Calculated properties

Compound  Space group  System  measured  Theory  Result
In3Ga3Se2Te4  Cm  As substituting for Te (site 2 of 4), 1 in 12  -  r2SCAN+D3(BJ)  a-axis lattice constant 17.79 angstrom; b-axis length 4.096 angstrom; lattice parameter c 10.60 angstrom; average of the 3 shortest interatomic distances from the doping site 2.543 angstrom; relative change in volume per atom -2.585 %
NaNO2  Imm2  F substituting for O, 1 in 16  -  r2SCAN meta-GGA  a-axis lattice constant 3.466 angstrom; b-axis length 5.398 angstrom; lattice parameter c 5.516 angstrom; average nearest-neighbor distance at the doped site 1.947 angstrom; relative change in volume per atom 0.786 %
MnB2  P6/mmm  Hf dopant on a Mn site, 1 in 8  -  DFT (PBEsol)  a-axis lattice constant 2.995 angstrom; lattice parameter c 3.026 angstrom; average of the 12 shortest interatomic distances from the doping site 2.354 angstrom; relative change in volume per atom 4.711 %
TaSiAs  P4/nmm  Ga substituting for Si, under +1% of biaxial strain in the (001) plane, 1 in 8  -  DFT (PBEsol)  a-axis lattice constant 3.516 angstrom; lattice parameter c 7.833 angstrom; average of the 8 shortest interatomic distances from the doping site 2.592 angstrom; relative change in volume per atom 0.368 %
MgCdZnTe3  P3m1  -  -  r2SCAN meta-GGA  a-axis lattice constant 4.501 angstrom; lattice parameter c 11.11 angstrom
CuAu-ordered AlGaN2  -  -  -  DFT-LDA  a-axis lattice constant 3.120 angstrom; lattice parameter c 4.391 angstrom
SiO2  Fd-3m  -  a = 7.16 Å (α-cristobalite (cubic), high-temperature cubic form), density 2.22 g/cm³ (high-temperature cristobalite (cubic), high-temperature form)  DFT (PBE)  a-axis lattice constant 7.461 angstrom; density ρ 1.921 g/cm³; nearest-neighbor distance averaged over all atoms 1.615 angstrom; average distance from Si to its 4 nearest neighbors 1.615 angstrom
body-centered cubic V  -  substitutional Mn, 1 in 32  -  DFT (PBE)  a-axis lattice constant 2.988 angstrom; average of the 8 shortest interatomic distances from the doping site 2.534 angstrom; relative change in volume per atom -0.814 %
MoVS2Se2  P3m1  Sb dopant on a Se site (next to 3 Mo), 1 in 8  -  PBE+D3(BJ)  a-axis lattice constant 3.220 angstrom; lattice parameter c 12.16 angstrom; average of the 3 shortest interatomic distances from the doping site 2.773 angstrom; relative change in volume per atom 0.127 %
BaPbO3  Imma  -  a = 6.007, b = 8.476, c = 6.063 Å (diffraction, on the paper's own axes)  DFT (PBEsol)  a-axis lattice constant 6.037 angstrom; b-axis length 8.541 angstrom; lattice parameter c 6.130 angstrom
MgHgSeTe  R3m  -  -  r2SCAN meta-GGA  a-axis lattice constant 4.448 angstrom; lattice parameter c 21.68 angstrom; density ρ 5.787 g/cm³; nearest-neighbor distance averaged over all atoms 2.692 angstrom; minimum atomic pair distance r_min 2.640 angstrom
InS  -  two-dimensional crystal  -  DFT (PBEsol)  a-axis lattice constant 3.832 angstrom; height difference Δz between the highest and lowest atoms 5.155 angstrom
ZrTiSi2  -  (100) film, about 10 Å thick (on the ordered crystal's own axes)  -  DFT (PBEsol)  a-axis lattice constant 3.695 angstrom; b-axis length 6.734 angstrom; nearest-neighbor distance averaged over all atoms 2.547 angstrom; height difference Δz between the highest and lowest atoms 8.758 angstrom
WTe2  -  P dopant on a Te site in a sheet, 1 in 24  -  DFT (PBEsol)  a-axis lattice constant 3.473 angstrom; height difference Δz between the highest and lowest atoms 3.812 angstrom; average of the 3 shortest interatomic distances from the doping site 2.437 angstrom; change in the in-plane area per atom -0.866 %
TaNbWC3  Imm2  -  -  DFT (PBE)  a-axis lattice constant 3.135 angstrom; b-axis length 4.439 angstrom; lattice parameter c 9.438 angstrom; density ρ 12.48 g/cm³; nearest-neighbor distance averaged over all atoms 2.210 angstrom; minimum atomic pair distance r_min 2.202 angstrom
YInN2  I41/amd  -  -  DFT (PBEsol)  a-axis lattice constant 4.821 angstrom; lattice parameter c 9.250 angstrom; density ρ 7.159 g/cm³; nearest-neighbor distance averaged over all atoms 2.298 angstrom; minimum atomic pair distance r_min 2.283 angstrom
Hf5C2N3  C2/m  -  -  DFT (PBE)  a-axis lattice constant 5.635 angstrom; b-axis length 3.251 angstrom; lattice parameter c 13.36 angstrom
Sc2TaNbO8  P2  Hf dopant on a Sc site (site 1 of 2), 1 in 4  -  DFT (PBEsol)  a-axis lattice constant 4.815 angstrom; b-axis length 5.679 angstrom; lattice parameter c 5.112 angstrom; average of the 6 shortest interatomic distances from the doping site 2.076 angstrom; relative change in volume per atom 0.654 %
CaMgF4  P4/mmm  Si substituting for Ca, 1 in 4  -  DFT (PBE)  a-axis lattice constant 3.694 angstrom; lattice parameter c 5.316 angstrom; average of the 8 shortest interatomic distances from the doping site 2.315 angstrom; relative change in volume per atom -0.711 %
LuYO3  P3m1  -  -  DFT (PBEsol)  a-axis lattice constant 3.583 angstrom; lattice parameter c 5.716 angstrom; density ρ 8.148 g/cm³; nearest-neighbor distance averaged over all atoms 2.223 angstrom; minimum atomic pair distance r_min 2.133 angstrom
Al3V3N8  R3  C dopant on a N site (next to 3 Al), 12.5% C  -  DFT (PBEsol)  a-axis lattice constant 9.915 angstrom; lattice parameter c 5.763 angstrom; average of the 3 shortest interatomic distances from the doping site 1.907 angstrom; relative change in volume per atom 2.426 %
Hg2SSe  P3m1  Ga dopant on a Hg site (site 3 of 6), 1 in 18  -  DFT (PBEsol)  a-axis lattice constant 4.254 angstrom; lattice parameter c 20.72 angstrom; average of the 4 shortest interatomic distances from the doping site 2.338 angstrom; relative change in volume per atom -0.678 %
cubic PdS2  -  -  -  DFT (PBE)  a-axis lattice constant 5.955 angstrom
ScZrCu2  P4/mmm  -  -  DFT (PBEsol)  a-axis lattice constant 3.186 angstrom; lattice parameter c 6.568 angstrom